DFT results

In the lab, ZrC (Fm-3m) shows a resistivity of 42 μΩ cm (298 K).
Task: estimate the r²SCAN result for rock-salt ZrC [Fm-3m].
Answer: intrinsic resistivity at 300 K 18.1 uOhm cm

Task: estimate the GGA-PBEsol result for Ti₂HfCN₂ [I4/mmm].
Answer: E_form -1.58 eV per atom

Experimentally, GaP (F-43m) has a band gap of 2.24 eV (p-type).
Task: estimate the PBE0@PBE result for zinc-blende GaP [F-43m].
Answer: theoretical E_gap 2.90 eV

When BN (F-43m) is measured, the volume is 5.91 Å³/atom (diffraction).
Q: What does WC give for w-BN [P63mc]?
A: The cell volume per atom is 6.0 Å³ per atom.

In the lab, Ti (P6/mmm) shows a = 4.625, c = 2.813 Å (ω, hexagonal, 298 K). In the lab, Ti (phase not stated) shows a density of 4.51 g/cm³ (one of several solid forms).
Q: What does GGA-PBEsol give for omega-phase Ti?
A: The mass density is 4.826 g cm⁻³, the mean distance to the closest neighbouring atom is 2.671 angstrom, the lattice parameter a is 4.514 angstrom, the lattice constant c is 2.800 angstrom and the min. NN distance for Ti is 2.606 angstrom.

Q: What does GGA-PBEsol give for Zn2SSe [P-4m2] (-1% biaxial strain in the (001) plane)?
A: The cell volume per atom is 20.5 Å³ per atom.

Q: What does PET-MAD-S 1.6 (machine-learned potential) give for HfSiC₂ [P-4m2]?
A: The cell volume per atom is 12.9 Å³ per atom.

Task: estimate the GGA-PBEsol result for ZnSiN₂ [R-3m].
Answer: static dielectric constant ε0 42.3

Task: estimate the rev-vdW-DF2 result for GaAl₂N₃ [I4/mmm] (uniaxial strain ε = +2% along [100]) (remark: doubtful).
Answer: effective mass of electrons 0.36 m0

Q: What does GGA-PBEsol give for LiAu₅ [F-43m]?
A: The lowest Γ-point phonon frequency excluding acoustic modes (imaginary reported as negative) is -32.41 cm^-1.

Q: What does PET-OMAD-S (machine-learned potential) give for Al₄PAs₃ [I-42m]?
A: The arithmetic mean of the Voigt and Reuss shear moduli is 37.35 GPa, the Young's modulus E in the Hill approximation is 95.31 GPa, the C11 is 103.9 GPa, the C12 is 54.30 GPa, the C13 is 54.45 GPa and the C33 is 103.8 GPa.

In the lab, Hf (P63/mmc) shows a resistivity of 32 μΩ cm (hexagonal, single crystal, in the basal plane, 273 K), a resistivity of 32.7 μΩ cm (hexagonal, single crystal, along c, 273 K) and an electron–phonon coupling constant of 0.34 (empirical, from tunnelling, Tc and specific heat).
Task: estimate the r²SCAN result for hcp Hf [P6₃/mmc].
Answer: phonon-limited in-plane resistivity ρab at 300 K 27.84 uOhm cm, c-axis electron-phonon resistivity at 300 K 26.44 uOhm cm, total EPC strength λ 0.384 and electronic MFP λe (T = 300 K) 5.526 nm

Task: estimate the DFT-LDA result for GaBP2 [P3m1] (+3.6% biaxial strain in the (0001) plane) (remark: doubtful).
Answer: effective mass of electrons 0.36 m0

Task: estimate the r²SCAN result for rhombohedral Sb [R-3m] (at 1.5 GPa) (remark: doubtful).
Answer: average DOS within approximately ±0.2 eV of the Fermi level 0.106 states/eV per atom

Q: What does GGA-PBE give for GaAlP₂ [P3m1] (uniaxial strain ε = +2% along [0001])?
A: The ΔE vs. the undeformed cell is 4.094 meV atom⁻¹ and the σ_uniaxial (tensile > 0) is 3.107 GPa.

As measured, CuInO2 (R-3m) at ambient pressure has a volume of 13.60 Å³/atom (diffraction).
Task: estimate the PET-OMAD-S (machine-learned potential) result for 3R-CuInO₂ (at a pressure of 9 GPa).
Answer: cell volume per atom 12.8 Å³ per atom